Calculated properties

Mg2Pb [Fm-3m] was studied in MACE-MPA-0 (machine-learned potential), where its average volume per atom equals 27.5 Å³ per atom. In the lab, Mg2Pb (Fm-3m) shows a volume of 26.62 Å³/atom (diffraction).

Within PBE+D3(BJ), GaS [P63mc] is found to have an average volume per atom of 21.5 Å³ per atom. In the lab, GaS (P63/mmc) shows a volume of 21.57 Å³/atom (diffraction).

Within SevenNet-0 (machine-learned potential), NiCu [Cmmm] is found to have an average volume per atom of 11.3 Å³ per atom.

ordered ScGa0.5Al0.5O3 [Cm] was studied in PET-OMat-S (machine-learned potential), where its average volume per atom equals 11.4 Å³ per atom.

rock-salt NaBr [Fm-3m] was studied in r2SCAN, where its average volume per atom equals 26.4 Å³ per atom. Experimentally, NaBr (Fm-3m) has a volume of 26.64 Å³/atom (diffraction).

LaCu2PS2 [I4/mmm] was studied in PBE, where its average volume per atom equals 23.4 Å³ per atom.

Within PBE, L12 PtCu3 is found to have an average volume per atom of 13.0 Å³ per atom.

Within GFN1-xTB (tight binding), SnSi5 [Cmc21] is found to have an average volume per atom of 24.8 Å³ per atom.

Within PBE+D3(BJ), ordered GeS0.25Se1.75 [C2] ((010)-plane biaxial strain: +1.5%) (remark: doubtful: it relaxed to a cell whose proportions differ from the given one's by over 8%) is found to have an average volume per atom of 26.5 Å³ per atom.

Within PBEsol, CrO [P42/mmc] ((001)-plane biaxial strain: +0.8%) is found to have an average volume per atom of 10.9 Å³ per atom.

Within MACE-MPA-0 (machine-learned potential), Sr2AlBiO6 [P4/mmm] is found to have an average volume per atom of 13.5 Å³ per atom.

Within MACE-MPA-0+D3(BJ) (machine-learned potential), fluorite-type SrCl2 is found to have an average volume per atom of 28.1 Å³ per atom. Measurements on it find a volume of 28.30 Å³/atom (diffraction).

Within PBEsol, Sr3ReH7 [P63/mmc] (uniaxial strain ∥ [0001]: +1.5%) is found to have an average volume per atom of 15.1 Å³ per atom.

Na2Te [P63/mmc] was studied in PBE, where its average volume per atom equals 28.4 Å³ per atom. In experiments on Na2Te (Fm-3m), the volume is 32.60 Å³/atom (diffraction).

Within PBE, L12 PtFe3 [Pm-3m] is found to have an average volume per atom of 13.0 Å³ per atom. When it is measured, the volume is 12.97 Å³/atom (diffraction).

BaPbZr2O6 [Pmm2] was studied in SevenNet-l3i5 (machine-learned potential), where its average volume per atom equals 15.4 Å³ per atom.

ordered Sr0.5Ca0.5TiO3 [Imm2] was studied in LDA, where its average volume per atom equals 11.2 Å³ per atom.

Within PBEsol, RbAu [Pm-3m] is found to have an average volume per atom of 32.9 Å³ per atom. When RbAu (Pm-3m) is measured, the volume is 34.41 Å³/atom (293 K, diffraction).

Mg3CO [Cmme] (at 4 gigapascals) was studied in PBE, where its average volume per atom equals 13.5 Å³ per atom.

Within PET-OMat-S (machine-learned potential), AlSb [I-4m2] is found to have an average volume per atom of 23.6 Å³ per atom. In the lab, AlSb (F-43m) shows a volume of 28.86 Å³/atom (diffraction).

wadsleyite (Mg2SiO4) [Imma] (uniaxial strain ∥ [001]: +1%) was studied in PET-OMAD-S (machine-learned potential), where its average volume per atom equals 9.7 Å³ per atom. In the lab, unstrained Mg2SiO4 (Imma) shows a volume of 9.62 Å³/atom (diffraction).

Within PBEsol, MgZnBiI [P3m1] is found to have an average volume per atom of 35.5 Å³ per atom.

Within PBE+D3(BJ), TiPBr [P3m1] ((0001)-plane biaxial strain: -0.5%) is found to have an average volume per atom of 20.6 Å³ per atom.

MgRuSb2 [R3m] was studied in PBE, where its average volume per atom equals 25.3 Å³ per atom.

MoReS4 [P-6m2] was studied in PBE+D3(BJ), where its average volume per atom equals 17.0 Å³ per atom.

Cs2LiGaH4F2 [C2/m] (-2% uniaxial strain along [001]) was studied in PET-MAD-S 1.6 (machine-learned potential), where its average volume per atom equals 16.4 Å³ per atom.

columbite TiO2 (uniaxial strain ∥ [001]: +1%) was studied in PET-MAD-S 1.6 (machine-learned potential), where its average volume per atom equals 10.3 Å³ per atom. As measured, unstrained TiO2 (P42/mnm) has a volume of 10.39 Å³/atom (diffraction).

Nd4FeGa12 [Im-3m] was studied in PBE, where its average volume per atom equals 19.9 Å³ per atom.

Al2B3N5 [Cm] was studied in PBEsol, where its average volume per atom equals 8.8 Å³ per atom.

Within PBE, TiMoRu2 [P4/mmm] (uniaxial strain ∥ [001]: +2%) is found to have an average volume per atom of 14.8 Å³ per atom.

MgZn3O4 [P3m1] was studied in r2SCAN, where its average volume per atom equals 11.8 Å³ per atom.

Sn3PbSi [R3m] was studied in vdW-DF-cx, where its average volume per atom equals 33.7 Å³ per atom.